| Compound | Symmetry | Case | experiment | Theory | Mean electron mass [m_e] |
|---|---|---|---|---|---|
| Zn₃InGaO₆ | R3m | biaxial ε_∥ = +3.6%, (0001) plane | unstrained Zn3InGaO6 (R-3m): electron mass 0.2 m_e (Seebeck coefficient against carrier density) | DFT (LDA) | 0.19 |